Calculated properties

Ge4 Hf1 Pd2 Ti1 (P4mm), on the lattice of HfTiNi2Ge4; DFT-HSE06; compression modulus 184 GPa
HfZrMn4 (F-43m), spins up-up-down-down; DFT (LDA) (remark: doubtful); largest local magnetic moment (spin contribution) 0.001 Bohr magnetons
Hf3SnS5Se3 (P3m1); r2SCAN+D3(BJ); atomic volume 23.6 Å³ per atom
Ag2 Ba1 Ge1 S3 Se1 (P2<sub>1</sub>); DFT-HSE06; D<sub>calc</sub> 5.017 g/cc; mean nearest-neighbour distance 2.432 Å; length of lattice vector a 7.132 Å; b-axis length 6.809 Å; lattice parameter c 8.192 Å; angle β between the conventional lattice vectors a and c 90.60 °
Al2 Co5 (R-3m); SevenNet-0 (machine-learned potential); modulus of rigidity (Hill average) 54.52 GPa; VRH Young's modulus 151.0 GPa; C<sub>11</sub> 370.2 GPa; C<sub>12</sub> 160.9 GPa; C<sub>13</sub> 117.1 GPa; C<sub>33</sub> 428.3 GPa
A15 Zr3Au (Pm-3n), +3% biaxial strain in the (111) plane; PET-OMat-S (machine-learned potential); atomic volume 21.8 Å³ per atom [measured: unstrained Zr3Au (Pm-3n): volume = 20.64 Å³/atom (diffraction)]
C2 Mo2 N3 Ru3 (R3m), at 16 GPa; DFT-r2SCAN; length of lattice vector a 3.154 Å; lattice parameter c 33.61 Å; D<sub>calc</sub> 9.655 g/cc; mean nearest-neighbour distance 2.048 Å; mean distance between the ruthenium site and the 6 closest atoms 2.153 Å
Mg2 O8 Si2 Sn1 (C2/m); SevenNet-0 (machine-learned potential); lowest Γ-point phonon frequency excluding acoustic modes (imaginary reported as negative) 171.3 1/cm
Cr1 Li2 O4 Sr1 (I-42m); AM05+U; atomic volume 11.9 Å³ per atom
Na3 Te4 V1 (P-43m), on the lattice of Ag3VTe4; DFT-r2SCAN; CBM effective mass 1.62 m_e
neptunium dihydride (Fm-3m), +1.6% biaxial strain in the (001) plane; DFT-PBEsol (remark: not the ground state); atomic volume 11.4 Å³ per atom
Hf2 Sn2 Te10 Zr1 (P-3m1); optB88-vdW (remark: doubtful: it includes the strain energy of another functional's geometry); enthalpy of formation -0.56 eV per atom
Ba3 Nb2 O9 Zr1 (P-3m1); DFT-HSE06 (remark: doubtful: it includes the strain energy of another functional's geometry); enthalpy of formation -3.12 eV per atom
Hf4 S9 Te1 Zr1 (P3m1), -0.5% biaxial strain in the (0001) plane; HSE06+D3(BJ); computed band-gap energy 0.00 eV
As4 Mg1 Ni6 (P-6m2); PET-OMat-S (machine-learned potential); modulus of rigidity (Hill average) 32.93 GPa; VRH Young's modulus 91.42 GPa; C<sub>11</sub> 195.1 GPa; C<sub>12</sub> 120.8 GPa; C<sub>13</sub> 105.1 GPa; C<sub>33</sub> 178.5 GPa
As2 Ge1 Pb1 (I-42d), at 3 GPa; DFT-r2SCAN; length of lattice vector a 6.987 Å; lattice parameter c 8.091 Å; D<sub>calc</sub> 7.225 g/cc; mean nearest-neighbour distance 2.547 Å; shortest bond length from Ge to its first coordination sphere 2.402 Å; maximum first-shell Ge–neighbour separation r<sub>max</sub> 2.402 Å